Ge in P4₃2₁2
functional: MACE-MPA-0 (machine-learned potential)
volume: 22.0 Å³ per atom
observed: volume = 20.45 Å³/atom (diffraction)

Zr6NiTe2 in P-62m, +3.6% biaxial strain in the (0001) plane
functional: RPBE
volume: 22.7 Å³ per atom

Ru₂IrNi in Pmm2, under uniaxial strain of +0.5% in the [100] direction
functional: DFT-PBEsol
volume: 12.9 Å³ per atom

MoRu₃ in P6₃/mmc
functional: DFT-PBEsol
volume: 13.7 Å³ per atom